| compound | symmetry | theory | r2SCAN band gap without spin-orbit coupling [eV] | experiment |
|---|---|---|---|---|
| monoclinic TlIn$_2$GaCl$_4$ | P2/m | r²SCAN | 1.58 | - |
| orthorhombic HfS$_3$ | Cmcm | r²SCAN | 1.25 | HfS3 (monoclinic P2_1/m, P21/m): band gap = 2.45 eV (single crystal, UV-VIS absorption) |
| C22H14Cl2F4N6O2Zn | C2 | r²SCAN | 2.49 | - |
| C11H14O2S | P21 | r²SCAN | 3.98 | - |
| tetragonal BeZnGe$_2$As$_4$ | I-4 | r²SCAN | 0.91 | - |
| Ba2MgBi2 | Ibam | r²SCAN | 0.87 | - |
| monoclinic SnN$_2$F$_2$ | Cm | r²SCAN | 3.23 | - |
| monoclinic C$_{26}$H$_{20}$N$_2$ | C2 | r²SCAN | 1.84 | - |
| Ba2LuAg5S6 | C2/m | r²SCAN | 1.69 | - |
| rhombohedral ScAsO$_3$ | R3m | r²SCAN | 4.64 | - |
| rhombohedral ZrH$_2$Po | R3m | r²SCAN | 0.27 | - |
| monoclinic C$_{14}$H$_{15}$NO | Pc | r²SCAN | 3.62 | - |
| NaLiTl2I4 | P2/m | r²SCAN | 2.49 | - |
| orthorhombic Bi$_3$O$_2$F$_5$ | Pnma | r²SCAN | 3.86 | - |
| orthorhombic Rb$_2$Al$_2$O(OH)$_6$ | Aea2 | r²SCAN | 5.18 | - |
| CsRbSnSe2S | C2/m | r²SCAN | 2.39 | - |
| rhombohedral HfNb(PO$_4$)$_3$ | R3c | r²SCAN | 3.59 | - |
| orthorhombic RaTa$_6$O$_{16}$ | Amm2 | r²SCAN | 2.69 | - |
| SrAgScTe3 | P21/m | r²SCAN | 0.61 | - |
| C10H12O3N2 | P1 | r²SCAN | 5.00 | - |
| monoclinic C$_6$H$_4$HgN$_4$S$_2$ | C2/c | r²SCAN | 2.53 | - |
| tetragonal Tl$_5$YF$_8$ | I-4 | r²SCAN | 3.49 | - |
| orthorhombic Ba$_2$SnS$_3$F$_2$ | Pnma | r²SCAN | 2.79 | Ba2SnS3F2 (orthorhombic): band gap = 3.21 eV (powder) |
| orthorhombic Rb$_2$AcReN$_4$ | Pmn2$_1$ | r²SCAN | 2.36 | - |
| monoclinic Sr$_3$S$_2$Cl$_2$ | C2/m | r²SCAN | 3.66 | - |
| Zn2Br3Cl | Pmm2 | r²SCAN | 3.57 | - |
| monoclinic Ba$_2$Zr$_3$S$_8$ | C2/m | r²SCAN | 1.83 | - |
| trigonal BaAl$_2$Ti$_2$O$_8$ | P-3 | r²SCAN | 5.29 | - |
| orthorhombic CsLiThTe$_3$ | Cmcm | r²SCAN | 2.10 | - |
| tetragonal LaAsO$_4$ | I4$_1$/amd | r²SCAN | 4.86 | - |
| monoclinic CsC$_3$ON$_3$ | P2$_1$/c | r²SCAN | 2.35 | - |
| monoclinic Na$_8$P$_2$S | C2/m | r²SCAN | 0.94 | - |